First-principles data

r²SCAN predicts that Ga7P3As2Sb2 [R3m] has a lowest zone-centre optic mode frequency (negative when imaginary) of 34.13 cm-1.

SevenNet-0 (machine-learned potential) predicts that NbTi2CN2 [Amm2] (remark: doubtful: the cell is unstable against strain in DFT) has a Voigt–Reuss–Hill shear modulus of 116.3 GPa, an isotropic Young's modulus in the Voigt–Reuss–Hill (VRH) scheme of 304.4 GPa, a VRH Poisson's ratio of 0.308, a vL (polycrystal) of 8.370 km s⁻¹, an aggregate shear-wave velocity VS of 4.406 km s⁻¹ and a Debye temperature derived from elastic moduli of 668.5 K.

PBEsol gives CoNi3Cu2Sn2 [Fmmm] (at 1.5 GPa) an electronic density of states near the Fermi level (within about 0.2 eV) of 0.441 states/eV per atom.

WC predicts that Cs2TeN2 [R-3m] has a directionally averaged hole effective mass (harmonic mean) of 1.407 mₑ.

PET-OMat-S+D3(BJ) (machine-learned potential) gives Ca3HgZn2Te6 [P3m1] a V/N of 36.1 Å^3/atom.

RS-DDH predicts that AlBAs2 [P-4m2] has a computed Eg of 1.19 eV.

PBEsol+DMFT predicts that Cr2GaC [C2/m] has a maximum PM-phase persistent d-shell moment of 0.529 μB, a maximum equal-time d-shell moment of 1.988 μB and a quasiparticle mass renormalisation of 1.475.

r²SCAN predicts that zinc-blende CdSe (+2% uniaxial strain along [110]) has a V/N of 29.1 Å^3/atom. In experiments on unstrained CdSe (P63mc), the volume is 28.05 Å³/atom (diffraction).